DFT results

In [I4/mmm] by PBE → cell volume per atom 27 A^3/atom [experiment: volume 25.49 Å³/atom (diffraction)]
Mg2SnSiN4 [I-4] by PBEsol → cell volume per atom 12 A^3/atom
Al2BN3 [P3m1] by PBEsol → cell volume per atom 9 A^3/atom
ordered Si0.5Ge0.5 [P63/mmc], at 4.5 GPa by PET-OMat-S (machine-learned potential) → cell volume per atom 17 A^3/atom
YBi2Pb [P4/mmm] by PET-OMat-S (machine-learned potential) → cell volume per atom 30 A^3/atom
Ti2V2Mn2FeCo [P4mm], -2% uniaxial strain along [001] by SevenNet-0 (machine-learned potential) → cell volume per atom 12 A^3/atom
monoclinic HfO2 [P21/c] by r²SCAN → cell volume per atom 11 A^3/atom [experiment: volume 11.53 Å³/atom (diffraction)]
NbNiSi [F-43m] by PBEsol → cell volume per atom 15 A^3/atom
GeSb2Te4 [I-4m2], at 4 GPa by WC → cell volume per atom 29 A^3/atom
In2GaP3 [Imm2], -1.6% uniaxial strain along [010] by PBEsol → cell volume per atom 23 A^3/atom
Lu3Sc5S [P-62m] by PET-OMat-S (machine-learned potential) → cell volume per atom 24 A^3/atom
Ag2In3 [C2/m], at 0.5 GPa by PET-OMat-S (machine-learned potential) (remark: doubtful: it relaxed to a cell whose proportions differ from the given one's by over 8%) → cell volume per atom 23 A^3/atom
Co2Ni3Cu3 [P4mm], -1% biaxial strain in the (110) plane by EAM (force field) → cell volume per atom 11 A^3/atom
sigma-Ta2Al [P42/mnm] by PBEsol → cell volume per atom 17 A^3/atom
alpha-quartz SiO2 by PBEsol → cell volume per atom 13 A^3/atom [experiment: volume 12.58 Å³/atom (298 K, diffraction)]
LiSi2N3 [Cmc21] by PBE+D3(BJ) → cell volume per atom 10 A^3/atom
SnSeTe [P3m1] by optB88-vdW → cell volume per atom 30 A^3/atom
HgO [P63mc] by PBE → cell volume per atom 18 A^3/atom [experiment: HgO (Imm2): volume 16.13 Å³/atom (diffraction)]
MnZnTe2 [Cm] by PBE → cell volume per atom 30 A^3/atom
Na3Ta2NbO9 [P-3m1] by SevenNet-l3i5 (machine-learned potential) → cell volume per atom 13 A^3/atom
rock-salt AgCl [Fm-3m], +1% biaxial strain in the (001) plane by PBE → cell volume per atom 22 A^3/atom [experiment: unstrained AgCl (Fm-3m): volume 21.33 Å³/atom (diffraction)]
Ba3AlAs3 [Cmce], +3% biaxial strain in the (001) plane by PET-OMAD-S+D3(BJ) (machine-learned potential) → cell volume per atom 32 A^3/atom [experiment: unstrained Ba3AlAs3 (Cmce): volume 32.33 Å³/atom (200 K, diffraction)]
ordered K0.5Na0.5Cl [P-3m1], +0.75% biaxial strain in the (0001) plane by LDA → cell volume per atom 24 A^3/atom
L12 VPd3 by rSCAN (remark: not the ground state) → cell volume per atom 15 A^3/atom [experiment: VPd3 (I4/mmm): volume 14.34 Å³/atom (diffraction)]